With DFT (LDA), we obtain for ordered W0.5Mo0.5Rh (space group P4/mmm) a volume of 14.1 Å³/atom. Calculations on Ti6ZnGa (space group Pm-3) with HSEsol yield a calculated band gap of 0.00 eV. With MS1, we obtain for In3NAsSb (space group Cm) a volume of 25.9 Å³/atom. With HISS, we obtain for Cu2HgGeSe3Te (space group Cm) a volume of 24.4 Å³/atom. Calculations on In3GaP2Sb2 (space group R3m) (under biaxial strain of +1.2% in the (0001) plane) with DFT (r2SCAN) yield a density of states within about 0.2 eV of the Fermi level of 0.025 states/eV per atom, an energy relative to the unstrained cell of 3.035 meV/atom and a mean in-plane stress, positive in tension of 1.379 GPa. With HSE06+D3(BJ), we obtain for LuFClI (space group R3m) a calculated smallest direct gap of 3.963 eV, a shear modulus (Hill average) of 18.16 GPa, a Young's modulus (Hill average) of 46.86 GPa, an elastic constant C11 of 109.8 GPa, an elastic constant C12 of 52.93 GPa and an elastic constant C13 of 10.56 GPa. Calculations on ordered Sn0.5Ge1.5C (space group Cm) (external pressure of 4 GPa) with SevenNet-0 (machine-learned potential) (remark: doubtful: it relaxed to a cell whose proportions differ from the given one's by over 8%) yield a lowest optical phonon at the zone centre (negative if imaginary) of 56.61 cm⁻¹. With DFT-PBEsol, we obtain for Mg2Cd5STe6 (space group R3m) a calculated smallest direct gap of 0.449 eV. With DFT-PBEsol, we obtain for AuZn2Ga (space group P4/mmm) a lowest optical phonon at the zone centre (negative if imaginary) of 66.17 cm⁻¹. Calculations on Mo2GaC MAX phase (under biaxial strain of +1% in the (0001) plane) with TASK yield a density of states within about 0.2 eV of the Fermi level of 0.515 states/eV per atom. With Tersoff (force field), we obtain for zinc-blende SiGe (space group F-43m) (+2% biaxial strain in the (110) plane) a volume of 21.9 Å³/atom. With MACE-MPA-0 (machine-learned potential), we obtain for YPd6Al (space group P4/mmm) a bulk modulus of 137 GPa. With rSCAN, we obtain for Ti3Sn (space group Pm-3m) a volume of 17.8 Å³/atom. Calculations on PtZnAgSb (space group F-43m) with DFT (r2SCAN) yield an energy of formation of 0.07 eV/atom. Calculations on zinc blende ZnS (space group F-43m) (under biaxial strain of -0.5% in the (111) plane) with DFT (LDA) yield an energy relative to the unstrained cell of 0.487 meV/atom and a mean in-plane stress, positive in tension of -0.820 GPa. Calculations on CrB4 (space group Immm) (+1.6% biaxial strain in the (001) plane, other dimensions held) with hybrid DFT (HSE06) yield a calculated band gap of 0.00 eV. As measured, unstrained Ag2ZnSiS4 (monoclinic, Pc) has a density of 4.366 g/cm³ (calculated from X-ray cell). With DFT (r2SCAN), we obtain for Ag2ZnSiS4 (space group Pmn21) (-1% biaxial strain in the (001) plane) a lattice constant a of 7.250 Å, a lattice constant b of 6.974 Å, a lattice constant c of 6.494 Å, a density of 4.425 g/cm³, a mean distance to the nearest neighbour of 2.247 Å and a shortest distance from S to its first shell of neighbours of 2.118 Å. With MEAM (force field), we obtain for titanium trialuminide (TiAl3) (space group P-1) a highest zone-centre vibration of the computed cell of 376.0 cm⁻¹. Calculations on Ca2Rh3As (space group R-3m) (biaxially strained by +1% in the (0001) plane, cell otherwise fixed) with DFT-PBEsol yield a lowest optical phonon at the zone centre (negative if imaginary) of 92.81 cm⁻¹. Calculations on LaInSe3 (space group Pnma) with PET-OMat-S+D3(BJ) (machine-learned potential) yield an energy of formation of -1.27 eV/atom. In the lab, unstrained MgC2 (P42/mnm) shows a = 3.934, c = 5.021 Å (powder, diffraction). In the lab, unstrained MgC2 (tetragonal, P42/mnm) shows a density of 2.07 g/cm³. Calculations on magnesium acetylide (MgC2) (space group P42/mnm) (under biaxial strain of +1% in the (001) plane) with DFT (r2SCAN) yield a lattice constant a of 3.976 Å, a lattice constant c of 4.901 Å, a density of 2.072 g/cm³, a mean distance to the nearest neighbour of 1.561 Å, a shortest distance from C to its first shell of neighbours of 1.247 Å and a longest distance from C to its first shell of neighbours of 1.247 Å. With PET-OMat-S+D3(BJ) (machine-learned potential), we obtain for LiSr2AgO4 (space group P4/mmm) a bulk modulus of 92 GPa. With hybrid DFT (HSE06), we obtain for SrPdPt2O6 (space group Cmmm) (+1.5% biaxial strain in the (100) plane) (remark: without LO-TO splitting) a top optical phonon of 718 cm-1. With DFT-PBEsol, we obtain for MgBiSe2Br (space group C2/m) (remark: without LO-TO splitting) a top optical phonon of 284 cm-1. Calculations on LaTi2Ga2 (space group I4/mmm) (on the lattice of LaSc2Ga2) with DFT (LDA) yield a net moment of 0.13 μB/atom. Calculations on SrTiPt2Ga (space group I-4m2) with PET-MAD-S 1.6 (machine-learned potential) yield a lowest optical phonon at the zone centre (negative if imaginary) of 100.8 cm⁻¹. Calculations on Ti4CP2N (space group P-3m1) with DFT-PBEsol yield a volume of 12.0 Å³/atom. With DFT (LDA), we obtain for CsTlGeCl5Br (space group Imm2) (remark: without LO-TO splitting) a top optical phonon of 297 cm-1. Calculations on Ga3AlSbAs3 (space group Amm2) with mBEEF yield an energy of mixing from Ga3AlSb4 and Ga3AlAs4 in the Amm2 structure of 45.62 meV/atom. Calculations on CdZnS2 (space group I-42d) with vdW-DF-cx (remark: doubtful: it includes the strain energy of another functional's geometry) yield an energy of formation of -0.77 eV/atom. Experimentally, SrZnO2 (Pnma) at ambient pressure has a volume of 13.90 Å³/atom (diffraction). With PBEsol+D3(BJ)+U, we obtain for strontium zinc oxide (SrZnO2) (space group R-3m) (external pressure of 12 GPa) a volume of 15.3 Å³/atom. With hybrid DFT (HSE06), we obtain for LaLuScCu3 (space group I4/mmm) a volume of 20.5 Å³/atom.